Simulation summary

In the lab, As2MnO6 (P-31m) shows a = 4.796, c = 4.692 Å (neutron powder diffraction). Within PBE, trigonal As₂MnO₆ (P3̄1m) is found to have an a-axis lattice constant of 4.906 Å and a c-axis lattice parameter of 4.742 Å. The (112̄0) face of rhombohedral ClHLi₂ (R3̄m) (5.0-Å-thick slab) was studied in PBEsol, where its surface energy per unit area equals 0.42 J m-2. Measurements on Ni (Fm-3m) find a mean surface energy of 2.28 J/m² (solid-vapor surface). The (111) face of fcc Ni (16.2-Å-thick slab) was studied in EAM (force field), where its surface energy per unit area equals 1.44 J m-2. GaAl7 (Cmmm) was studied in PBEsol, where its near-Fermi-level density of states (DOS, window half-width ≈ 0.4 eV) equals 0.388 states/eV per atom.